[HSE06@PBE] SnBiSbS4, atomically thin sheet (remark: doubtful): ionisation energy = 6.14 eV
[DFT-PBE] lithium sodium tantalum oxide (LiNaTa2O6) (P4/mmm): bulk elastic modulus = 196 GPa
[WC] cadmium magnesium sulfide (CdMg3S4) (P3m1): cell volume per atom = 23.1 Å³ per atom
[rigid-ion Morse (force field)] calcium strontium titanium oxide (CaSrTi2O6) (P4mm), +1.5% biaxial strain parallel to (001) (remark: doubtful): cell volume per atom = 11.9 Å³ per atom
[PET-MAD-S 1.6 (machine-learned potential)] magnesium cadmium sulfide (MgCdS2) (P3m1): minimum optical phonon frequency ω_min at the Γ point (imaginary modes negative) = 64.83 1/cm
[SCAN] SnCSi2O8 (C2), -0.75% biaxial strain in the (001) plane: average electron effective mass = 0.66 m_e
[DFT-PBE] WGeV (I4mm): E_f = -0.02 eV per atom
[GLLB-SC] Sr3GeSe (P3m1): calculated band gap = 1.60 eV
[DFT (r2SCAN)] Al2PAs (P3m1), -4.5% biaxial strain parallel to (11-20) (remark: without LO-TO splitting): highest Γ-point phonon frequency = 497 1/cm
[DFT-PBEsol] scandium indium gallium nitride (Sc2InGa3N6) (Pm), under biaxial strain of +2% in the (001) plane, other dimensions fixed: calculated Eg (direct) = 0.589 eV
[MACE-MPA-0 (machine-learned potential)] potassium yttrium tin oxide (KYSn2O6) (I-42m): E_f = -2.19 eV per atom
[DFT-PBE] rocksalt niobium mononitride: bulk elastic modulus = 312 GPa [measured: bulk modulus 292 GPa (single crystal, from measured single-crystal elastic constants)]